{"compound": "monoclinic WMoSSe3", "space_group": "Cm", "system": "+1.8% shear strain between [010] and [100]", "method": "PET-OMat-S+D3(BJ) (machine-learned potential)", "energy relative to the unstrained structure [meV per atom]": 0.389, "stress in shear [GPa]": 0.354}
{"compound": "rhombohedral Ti6VC2N5", "space_group": "R3m", "system": "+1.5% biaxial strain in the (0001) plane, other dimensions held", "method": "PBE", "theoretical E_g [eV]": 0.00}
{"compound": "monoclinic Cu2CdSnO4", "space_group": "C2/m", "system": "-2% biaxial strain in the (001) plane", "method": "PBEsol+U", "energy relative to the unstrained structure [meV per atom]": 7.532, "mean in-plane normal stress in the tension-positive convention [GPa]": -4.137}
{"compound": "monoclinic GaInO3", "space_group": "Cm", "method": "PBE", "V/N [Å3/atom]": 12.7, "observed": "GaInO3 (P63/mmc): volume 11.42 Å³/atom (diffraction)"}
{"compound": "trigonal In2NP", "space_group": "P-3m1", "method": "r2SCAN", "remark": "doubtful: it includes the strain energy of another functional's geometry", "heat of formation [eV per atom]": 0.36}
{"compound": "cubic CaIn", "space_group": "Pm-3m", "method": "PBEsol", "remark": "doubtful", "density of electronic states g(E) within roughly 0.2 eV on either side of the Fermi level [states/eV per atom]": 0.488}
{"compound": "rhombohedral InGaS2", "space_group": "R3m", "system": "on the lattice of InGaSe2", "method": "PBE+D3(BJ)", "mean nearest-neighbour distance [Å]": 2.495, "average distance from the S site to its 3 nearest neighbors [Å]": 2.495}
{"compound": "trigonal SnSi3C2Ge2", "space_group": "P3m1", "method": "LDA", "heat of formation [eV per atom]": 0.38}
{"compound": "orthorhombic perovskite SZO", "space_group": "Pnma", "system": "-2% uniaxial strain along [010]", "method": "r2SCAN", "electron effective mass m* [m_e]": 0.68}
{"compound": "tetragonal Pb2ZrTiO6 (PZT 50/50)", "space_group": "P4mm", "method": "HSE03", "theoretical E_g [eV]": 3.43}
{"compound": "SnGeGaSb3Te8", "space_group": "Pm", "system": "+2.4% uniaxial strain along [010], other dimensions held", "method": "PBE+D3(BJ)", "remark": "doubtful", "energy relative to the unstrained structure [meV per atom]": 3.698}
{"compound": "CaCo2O4", "space_group": "Pmmn", "method": "r2SCAN", "V/N [Å3/atom]": 10.7}
{"compound": "monoclinic NbTi3O8", "space_group": "P2/m", "system": "+1.5% shear strain between [010] and [001]", "method": "PBE", "energy relative to the unstrained structure [meV per atom]": 0.771, "stress in shear [GPa]": 1.505}
{"compound": "tetragonal ErCo4Ge2", "space_group": "P42/mnm", "method": "PBE", "heat of formation [eV per atom]": -0.39}
{"compound": "trigonal Zn3S2Se", "space_group": "P3m1", "system": "-1.2% biaxial strain in the (11-20) plane", "method": "PBE", "out-of-plane strain ε_⊥ for the (11-20) orientation [%]": 0.886}
{"compound": "cubic MnAu", "space_group": "Pm-3m", "system": "on the lattice of MnZn", "method": "PBE", "density of electronic states g(E) within roughly 0.4 eV on either side of the Fermi level [states/eV per atom]": 0.594, "largest single-site spin moment (m_max) [μB]": 3.522, "observed": "unstrained MnAu (phase not stated): ordered moment 4.6 μB (for Mn, neutron diffraction)"}
{"compound": "monoclinic Hf2Zr2Si3Ge", "space_group": "Pm", "method": "PBEsol", "density of electronic states g(E) within roughly 0.2 eV on either side of the Fermi level [states/eV per atom]": 0.264}
{"compound": "Ga2NAs", "space_group": "P-4m2", "method": "PET-OMat-S (machine-learned potential)", "stiffness matrix element C44 [GPa]": 56.98}
{"compound": "zinc-blende barium sulfide", "method": "PBE", "volumetric mass density [g/cm3]": 3.204, "mean nearest-neighbour distance [Å]": 3.055, "a [Å]": 7.055, "minimum nearest-neighbour distance for Ba [Å]": 3.055, "observed": "BaS (Fm-3m): density 4.25 g/cm³"}
{"compound": "antifluorite rubidium telluride", "space_group": "Fm-3m", "method": "LAK", "theoretical E_g [eV]": 2.13, "observed": "Rb2Te (phase not stated): band gap 3.3 eV"}
{"compound": "trigonal NaBaVO4 (sodium barium orthovanadate)", "space_group": "P3m1", "method": "PBE+U", "magnetic moment per atom [μB per atom]": 0.00}
{"compound": "CsCl-type LiHg", "space_group": "Pm-3m", "method": "PBEsol", "density of electronic states g(E) within roughly 0.2 eV on either side of the Fermi level [states/eV per atom]": 0.312, "mean magnitude of the group velocity on the Fermi surface [10⁵ m/s]": 11.62}
{"compound": "In2PbP2", "space_group": "Cmcm", "system": "+1.6% uniaxial strain along [100], other dimensions held", "method": "PBE", "energy relative to the unstrained structure [meV per atom]": 2.383, "uniaxial normal stress (compression negative) [GPa]": 1.713}
{"compound": "orthorhombic GaAlPSb", "space_group": "Pmm2", "method": "PBE", "volumetric mass density [g/cm3]": 4.110, "mean nearest-neighbour distance [Å]": 2.491, "a [Å]": 4.137, "length of lattice vector b [Å]": 4.143, "length of lattice vector c [Å]": 5.879, "average distance from the P site to its 4 nearest neighbors [Å]": 2.449}